r2SCAN gives a neutral vacancy on the Mn sublattice in a sheet of MnAsS₄ (simulation box of 36 atoms) an average DOS within approximately ±0.4 eV of the Fermi level of 0.314 states/eV per atom, a spin polarisation in the vicinity of the Fermi level of -9.68 %, a net spin magnetisation per cell of 12.3 Bohr magnetons and a maximum local spin moment of 2.879 Bohr magnetons.
PBEsol predicts that a (100)-oriented LaRhGa surface in P4/nmm, No. 129 (d_slab = 4.3 Å) has an average DOS within approximately ±0.2 eV of the Fermi level of 0.983 states/eV per atom.
SCAN gives Bi2Sb2S2TeSe3 in Cm (remark: doubtful: it includes the strain energy of another functional's geometry) a mixing energy relative to BiSbSTe₂ and BiSbSSe₂ in the Cm structure of 18.76 meV/atom.
TM predicts that Cl-site Se (site 4 of 4) in KMo₂O₂Cl₇ in C2/c, No. 15 (1 of 14 replaced) has a net spin magnetisation per cell of 2.998 Bohr magnetons and a maximum local spin moment of 0.808 Bohr magnetons.
EAM (force field) gives a (112̄0)-oriented Cu₃Al₄ surface in R3̄m, No. 166 (d_slab = 4.2 Å) a surface energy σ of 1.39 J m-2.
SOGGA predicts that vanadium-site Nb (8-fold site) in V₃Mn₄Si in R3̄m, No. 166 (1 of 12 replaced) (remark: doubtful: it includes the strain energy of another functional's geometry) has a substitutional energy of 0.90 eV.
PBEsol predicts that Hg₈Zn₄Se₆TeS₅ in Cm, No. 8 has a mixing energy relative to Hg₄Zn₂Se₃Te₃ and Hg₄Zn₂Se₃S₃ in the P3m1 structure of 5.002 meV/atom.
HSE06 gives the (010) surface of PbSnSSe in Cm (8.5 Å film) an EA of 3.95 eV.
HSE06 gives the (11-20) surface of Ca3SeC3 in P-6m2 (6.1 Å film) an EA of 2.62 eV.
PBEsol predicts that a neutral vacancy on the Al sublattice (8-fold site) in Rh₅NiAl₄ in P4/mmm, No. 123 (simulation box of 40 atoms) has an average DOS within approximately ±0.4 eV of the Fermi level of 0.603 states/eV per atom, a spin polarisation in the vicinity of the Fermi level of -34.85 % and a maximum local spin moment of 0.886 Bohr magnetons.
SevenNet-l3i5 (machine-learned potential) gives Eu₂PI in R3̄m, No. 166 an atomic volume of 32.5 Å³ per atom. In the lab, it shows a volume of 32.98 Å³/atom (diffraction).
HSE06 gives a (112̄0)-oriented Ru₂RhCoAl₄ surface in R3m, No. 160 (d_slab = 10.4 Å) (remark: doubtful: it includes the strain energy of another functional's geometry) a surface energy σ of 2.55 J m-2.
r2SCAN+rVV10 gives a neutral W-on-S antisite defect (site 5 of 7) in W₃MoS₇Se in Pm, No. 6 (simulation box of 24 atoms) a calculated energy gap between occupied and unoccupied states of 0.087 eV.
PET-MAD-S 1.6 (machine-learned potential) gives In4TeS3 in Fmm2 (remark: doubtful: the cell and its end members may not have kept one structure) a mixing energy relative to InTe and InS in the I4/mcm structure of 23.47 meV/atom.
TPSS predicts that ZrTi₂WC₄ in C2/m, No. 12 has a calculated bandgap energy of 0.00 eV.
PBEsol predicts that WPt₂Ni in I4/mmm, No. 139 has an enthalpy of formation of -0.28 eV/atom.